Calculations on WOF<sub>4</sub> (tungsten oxide tetrafluoride) (P-1) with vdW-DF-cx yield an average volume per atom of 15.8 A^3/atom. Experiment gives WOF4 (C2/m) a volume of 14.86 Å³/atom (diffraction).
With HSE06, we obtain for TbIG (terbium iron garnet) a heat of formation of -2.53 eV/atom.
Calculations on cubic calcium fluoride with r2SCAN0 yield a computed lowest direct bandgap of 10.95 eV. Experimentally, it has a smallest direct gap of 11.7 eV (fluorite, single crystal, Γ15-Γ1 interband transition, above exciton peak, reflection spectra).
Calculations on rock-salt cesium fluoride (Fm-3m) with r2SCAN0 yield an a-axis length of 5.985 Å. Measurements on CsF (Fm-3m) find a = 6.01 Å (rock-salt, 298 K).
With MS2, we obtain for InAlP2 (I-42d) an average volume per atom of 22.8 A^3/atom.
Calculations on ZnAl2O4 spinel (Fd-3m) with PBE+D3 yield an ε<sub>inf</sub> of 3.45.
With r2SCAN0, we obtain for perovskite potassium trifluorozincate an ε<sub>inf</sub> of 2.14. Experimentally, it has an electronic permittivity of 2.34 (cubic perovskite).
With r2SCANh, we obtain for Tb<sub>4</sub>GaSbS<sub>9</sub> (Aea2) (remark: 4f levels left out) a computed lowest direct bandgap of 3.22 eV. As measured, it has a band gap of 2.44 eV (orthorhombic).
Calculations on LiAlO<sub>2</sub> (lithium aluminum oxide) (P4<sub>1</sub>2<sub>1</sub>2) with r2SCANh yield a computed lowest direct bandgap of 6.42 eV.
With G0W0@r2SCAN+U, we obtain for triclinic copper(II) tungstate (on the r2SCAN+U structure) a computed electronic band gap of 3.58 eV. When it is measured, the band gap is 2.3 eV.
With AM05, we obtain for tephroite (manganese(II) orthosilicate) a computed lowest direct bandgap of 1.34 eV.
Calculations on spinel-type potassium zinc cyanide with rVV10 yield an a-axis length of 12.439 Å. When K2Zn(CN)4 (Fd-3m) is measured, a = 12.57 Å (H1_1 (spinel type), diffraction).